Simulation summary

CoAg (P63/mmc) by EAM (force field) (remark: without LO-TO splitting) -> highest Γ-point phonon frequency 238 1/cm
TiCu2Al (P4mm) by PET-OMAD-S (machine-learned potential) (remark: without LO-TO splitting) -> highest Γ-point phonon frequency 300 1/cm
TiSn2S6 (C2/m) by PET-OMAD-S+D3(BJ) (machine-learned potential) (remark: without LO-TO splitting) -> highest Γ-point phonon frequency 356 1/cm
ZrGeO4 (Cmmm) by MACE-MPA-0 (machine-learned potential) (remark: without LO-TO splitting) -> highest Γ-point phonon frequency 742 1/cm [measured: ZrGeO4 (I41/a): highest zone-centre phonon = 802 cm⁻¹ (powder, Raman spectroscopy)]
Mg2SnS3 (Immm) by SevenNet-l3i5 (machine-learned potential) (remark: without LO-TO splitting) -> highest Γ-point phonon frequency 252 1/cm
ordered NbAs0.5P0.5 (Imm2) by PBEsol (remark: without LO-TO splitting) -> highest Γ-point phonon frequency 378 1/cm
In2GaPAs2 (Cm) by PET-MAD-S 1.6 (machine-learned potential) (remark: without LO-TO splitting) -> highest Γ-point phonon frequency 335 1/cm
Sn2CGe (R3m) by PET-OMat-S (machine-learned potential) (remark: without LO-TO splitting) -> highest Γ-point phonon frequency 496 1/cm